LDA gives rhombohedral Sb2Se2Te (R3m) (remark: doubtful: it includes the strain energy of another functional's geometry) a formation energy from the elements of -0.21 eV per atom.

rev-vdW-DF2 predicts that a sheet of FeSe (P4/nmm) (1 layer) (remark: doubtful) has a formation energy from the elements of -0.20 eV per atom.

MACE-MPA-0+D3(BJ) (machine-learned potential) predicts that tetragonal ScSiGeNbO8 (I-4m2) has a formation energy from the elements of -2.75 eV per atom.

r2SCAN+D4 gives monoclinic Bi4Se5S (Pm) a formation energy from the elements of -0.44 eV per atom.

LDA predicts that hexagonal MoPBr (P6_3mc) (remark: doubtful: it includes the strain energy of another functional's geometry) has a formation energy from the elements of -0.43 eV per atom.

r2SCAN predicts that InGa4AsP4 (I-4) (remark: doubtful: it includes the strain energy of another functional's geometry) has a formation energy from the elements of -0.47 eV per atom.

PBE+D3(BJ) gives a free-standing 2D crystal of trigonal Ga2TeSe (P-3m1) (1L nanosheet) a formation energy from the elements of -0.34 eV per atom.

MACE-MPA-0 (machine-learned potential) gives delta′-dititanium nitride a formation energy from the elements of -1.33 eV per atom. Measurements on Ti2N (P42/mnm) find a formation enthalpy of -397.4 kJ/mol (handbook value quoted as experimental).

PET-OMat-S (machine-learned potential) predicts that monoclinic Ta4NbWCN5 (Pm) has a formation energy from the elements of -0.93 eV per atom.

PBEsol predicts that tetragonal zirconium oxysulfide (P4/nmm) has a formation energy from the elements of -2.63 eV per atom.

PBE predicts that rhombohedral AlGaF6 (R-3) has a formation energy from the elements of -3.06 eV per atom.

PBEsol predicts that cubic CaSn3Se4 (Pm-3m) has a formation energy from the elements of -0.85 eV per atom.